CuCdO2 (R3m), ε_[0001] = +1%, uniaxial | MACE-MPA-0 (machine-learned potential) | strain energy 0.548 meV/atom | stress along the uniaxial loading direction (positive for tension) 1.238 GPa
Nb (Fm-3m) | DFT (PBE) | DOS within ~0.2 eV of EF 1.473 states/eV per atom | Fermi velocity averaged over the Fermi surface 5.210 10⁵ m/s
Ag2PtCeMg4 (R-3m) | PET-OMat-S (machine-learned potential) | formation energy per atom -0.3 eV per atom
AgInAsCl (I212121), -2% biaxial strain in the (001) plane | r²SCAN+D3(BJ) | calculated band-gap energy 0.3 eV
Hf2Au3Al3 (Amm2), on the lattice of Hf2Au3Ga3 | LAK | DOS within ~0.2 eV of EF 0.413 states/eV per atom
ReSTe, nanosheet | DFT (PBE) (remark: doubtful) | work function 3.8 eV
L12 PdCu3 (Pm-3m) | DFT (r2SCAN) (remark: without LO-TO splitting) | highest optical phonon frequency at Γ 244 cm^-1
Sn5Ge5Si2 (Cm) | GFN1-xTB (tight binding) (remark: without LO-TO splitting) | highest optical phonon frequency at Γ 416 cm^-1
SnGeSSe (Pm), -1.5% biaxial strain in the (001) plane | r²SCAN+rVV10 | maximum distance from S to its first-shell neighbors 2.621 Å | εzz (z normal to the (001) plane) 0.768 %
PdPtMn2 (Pmmm) | DFT (PBE) | formation energy per atom -0.4 eV per atom
SnSi5C4Ge2 (P3m1), ε_[1-100] = -2.4%, uniaxial | GFN1-xTB (tight binding) | DOS within ~0.4 eV of EF 0.149 states/eV per atom | strain energy 5.364 meV/atom | stress along the uniaxial loading direction (positive for tension) -4.271 GPa
ReMo2S6 (Cm), -1.5% equibiaxial strain in (001) | DFT (PBE) | DOS within ~0.2 eV of EF 0.421 states/eV per atom
PtIrMn3Mo3 (Pm), +4.5% equibiaxial strain in (001) | PET-OMat-S (machine-learned potential) | strain energy 45.12 meV/atom | ⟨σ∥⟩ (tension positive) 10.86 GPa
PbTi2SnO6 (P4/mmm) | DFT (PBE) | directionally averaged hole effective mass (harmonic mean) 0.381 mₑ
CoPt (Pm-3m) | RPBE | DOS within ~0.2 eV of EF 1.622 states/eV per atom | spin polarization near the Fermi level -87.75 % | maximum atom-resolved spin moment 2.020 μB [measured: CoPt (CuAuI type, P4/mmm): ordered moment = 1.6 μB (for Co, ordered)]
tetragonal YOCl, +3% equibiaxial strain in (001) | HSE06@PBE | calculated minimum direct energy gap 6.759 eV
SnSiGe2 (R3m) | DFT (PBEsol) (remark: doubtful: it includes the strain energy of another functional's geometry) | formation energy per atom 0.1 eV per atom
Au8O3S (P-42m) | PBEsol0 | calculated minimum direct energy gap 2.326 eV
gray tin (Sn) | GFN1-xTB (tight binding) | volume 34 Å^3/atom [measured: volume = 34.19 Å³/atom (diffraction)]
Co3NiSi8 (Cmmm), +1.6% biaxial strain in the (001) plane, other dimensions held | DFT (PBEsol) | calculated band-gap energy 0.0 eV
1T-TaS2 | optB88-vdW | volume 19 Å^3/atom [measured: TaS2 (Fmm2): volume = 35.06 Å³/atom (diffraction)]
TiZrBa2O6 (Fm-3m), at 10 GPa | PET-MAD-S 1.6 (machine-learned potential) | volume 13 Å^3/atom
InPbTe (R-3m) | MS2 (remark: doubtful: it includes the strain energy of another functional's geometry) | formation energy per atom 0.0 eV per atom
Cs (P63/mmc) | DFT (PBE) | wavenumber of the lowest-lying optical phonon at the Brillouin zone centre (negative if imaginary) 14.00 cm^-1
Cr2CoGa (Fm-3m) | DFT (PBE) | volume 13 Å^3/atom
AuCuBr2 (R-3m) | DFT (r2SCAN) | formation energy per atom -0.1 eV per atom
SnMoO5 (P21/m) | DFT (LDA) (remark: doubtful: it includes the strain energy of another functional's geometry) | formation energy per atom -1.9 eV per atom
YCeLi2Se4 (C2/m) | MACE-MPA-0 (machine-learned potential) | formation energy per atom -1.7 eV per atom
ordered Hf0.5Zr0.5N (P-3m1) | SevenNet-0 (machine-learned potential) | formation energy per atom -1.7 eV per atom
Ru2N (R-3m), +1.8% [0001]/[1-100] shear strain | MACE-MPA-0 (machine-learned potential) | strain energy 0.505 meV/atom | shear stress 0.823 GPa
CuCl, nanosheet | rSCAN (remark: doubtful) | directionally averaged hole effective mass (harmonic mean) 3.187 mₑ
HgMnTe2 (Cm) | PET-OMat-S+D3(BJ) (machine-learned potential) | shear modulus (VRH average) 10.65 GPa | E_VRH 29.35 GPa | maximum zone-centre vibrational frequency of the computational cell 188.9 cm^-1 | Poisson's ratio νH in the Hill approximation 0.378 | longitudinal sound speed in the polycrystalline material 2.885 km s⁻¹ | aggregate shear-wave velocity VS 1.276 km s⁻¹